Calculated properties

Within PBEsol, Zr2SrBaAs4O16 [C2/m] (remark: doubtful) is found to have a hole mass (harmonic mean over directions) of 3.911 m_e.
cubic perovskite strontium titanium trioxide was studied in LAK, where its calculated smallest direct gap equals 2.821 eV. In experiments on it, the smallest direct gap is 3.75 eV (perovskite, ellipsometry).
PtTaS2Se2 [P2/m] (at 8 GPa) was studied in r2SCAN+D3(BJ), where its lattice constant a equals 5.341 Å, its lattice constant b equals 3.496 Å, its lattice constant c equals 5.912 Å, its density equals 9.000 g/cm³, its mean distance to the nearest neighbour equals 2.446 Å and its shortest distance from Se to its first shell of neighbours equals 2.563 Å.
beta-uranium disilicide [P6/mmm] (+3% biaxial strain in the (10-10) plane) was studied in r2SCAN, where its lowest optical phonon at the zone centre (negative if imaginary) equals 158.6 cm⁻¹.
Within r2SCAN, HgSn2MgTe4 [P2/m] is found to have a lattice constant a of 7.608 Å, a lattice constant b of 4.358 Å, a lattice constant c of 7.710 Å, a density of 6.758 g/cm³, a mean distance to the nearest neighbour of 3.053 Å and a β of the conventional cell of 110.8 °.
Sn8Ni2Co [P-1] was studied in PBEsol, where its elastic Debye temperature equals 230.6 K.
Within SCAN, Ga2Si4O11 [P-1] (remark: doubtful) is found to have a hole mass (harmonic mean over directions) of 5.360 m_e.
ZnAgTe2 [I-42d] (+1.5% uniaxial strain along [110]) was studied in r2SCAN, where its volume equals 30 Å³ per atom.
V12Ga2SiGe [Fm-3] was studied in r2SCAN, where its calculated band gap equals 0.0 eV.
InSiTe3 [P-31m] (+0.5% biaxial strain in the (0001) plane) was studied in HSE06+D3, where its strain normal to the (0001) plane equals -0.221 %.
Within HSE12s, TiHfGe2O8 [Imm2] (+1.5% biaxial strain in the (001) plane, other dimensions held) is found to have a calculated band gap of 3.8 eV.
Within optB88-vdW, TiHf2Ge2 [P4/mbm] is found to have a density of states within about 0.2 eV of the Fermi level of 0.876 states/eV per atom.
Within LDA, LiRu5Hf4 [P4/mmm] (on the lattice of Hf4Ru5Zn) is found to have a calculated band gap of 0.0 eV.
Within SevenNet-0 (machine-learned potential), Cr8Al [C2/m] is found to have a volume of 12 Å³ per atom.
Within PBEsol, MgGeO3 [R3] (-3.6% biaxial strain in the (0001) plane) is found to have an energy relative to the unstrained cell of 35.26 meV/atom and a mean in-plane stress, positive in tension of -16.70 GPa.
Within PBEsol+SOC, MoCo3 [P-6m2] is found to have a magnetic moment of 0.9 μB per atom.
Within r2SCAN, AlRu7 [Fm-3m] (+6.75% shear strain between [110] and [001]) (remark: doubtful) is found to have a density of states within about 0.2 eV of the Fermi level of 1.093 states/eV per atom and an energy relative to the unstrained cell of 35.23 meV/atom.
YSiGe [P6_3/mmc] was studied in OFR2 (remark: doubtful), where its density of states within about 0.2 eV of the Fermi level equals 0.499 states/eV per atom.
Mg2Ti4CN [P-3m1] (on the lattice of Mg2Zr4CN) was studied in SCAN, where its density of states within about 0.2 eV of the Fermi level equals 0.809 states/eV per atom.
Within PBEsol, orthorhombic dibismuth triselenide (+0.75% uniaxial strain along [010]) (remark: doubtful) is found to have a hole mass (harmonic mean over directions) of 0.314 m_e. When unstrained Bi2Se3 (R-3m) is measured, the hole mass is 0.12 m_e.
In2ZrCl6 [P-31m] (at 1.5 GPa) was studied in LDA (VWN), where its calculated band gap equals 1.8 eV.
TiSc2MgO [P4/mmm] (on the lattice of MgSc2ZrO) was studied in PBEsol, where its density of states within about 0.2 eV of the Fermi level equals 0.745 states/eV per atom.
NiWP [P-62m] (-1.2% uniaxial strain along [0001]) was studied in r2SCAN, where its mean transverse strain equals 0.405 %.
Al4VCr3 [P4/mmm] was studied in PBEsol+SOC, where its density of states within about 0.2 eV of the Fermi level equals 0.795 states/eV per atom, its largest spin moment on one atom equals 2.563 μB and its largest orbital moment on one atom, in size equals 0.015 μB.
Within r2SCAN, GaHg2AgTe4 [I-42m] is found to have a formation energy of -0.3 eV per atom.
Within rVV10, TiW3S4Se4 [P3m1] is found to have a bulk modulus of 52 GPa.
VTaSi2As2 [P4mm] was studied in PET-OMAD-S (machine-learned potential), where its volume equals 15 Å³ per atom.
Fe6RuGe [P4/mmm] was studied in PET-OMat-S (machine-learned potential), where its volume equals 12 Å³ per atom.
Within PBEsol, Ga3B5N6Sb2 [Pm] (at 7.5 GPa) is found to have a density of states within about 0.4 eV of the Fermi level of 0.134 states/eV per atom.
MoTiS4 [P-6m2] (+2% biaxial strain in the (0001) plane) was studied in rev-vdW-DF2, where its volume equals 19 Å³ per atom.
Ag2LiCl3 [Cmcm] was studied in PBEsol (remark: doubtful: it relaxed to a cell whose proportions differ from the given one's by over 8%), where its hole mass (harmonic mean over directions) equals 0.645 m_e, its shear modulus (Hill average) equals 7.94 GPa, its Young's modulus (Hill average) equals 22.57 GPa, its highest zone-centre vibration of the computed cell equals 255.9 cm⁻¹, its median energy of the optical transitions equals 7.541 eV and its energy relative to the I4/mmm order equals -3.766 meV/atom.
AuCoCaSi2 [I-4m2] was studied in HSE06, where its density of states within about 0.2 eV of the Fermi level equals 0.277 states/eV per atom, its spin polarisation near the Fermi level equals -10.66 %, its shear modulus (Hill average) equals 59.54 GPa, its Young's modulus (Hill average) equals 148.1 GPa, its elastic constant C11 equals 178.4 GPa and its elastic constant C12 equals 28.32 GPa.